According to PBE, ordered ScSe0.75S0.25 in #221 has a calculated VBM–CBM gap of 0.00 eV. At the PBE level, CuAlCr4S8 in #216 (remark: doubtful: the gap is so narrow that the bands may be crossed or inverted) shows a calculated VBM–CBM gap of 0.06 eV. At the r2SCAN+rVV10 level, a free-standing 2D crystal of ZrMo2S6 shows a calculated VBM–CBM gap of 0.00 eV. At the rev-vdW-DF2 level, beta-SnS (uniaxially strained by -1.6% along [001]) (remark: doubtful: the gap is so narrow that the bands may be crossed or inverted) shows a calculated VBM–CBM gap of 0.13 eV. As measured, unstrained SnS (alpha-SnS, orthorhombic Pnma) has a band gap of 1.05 eV.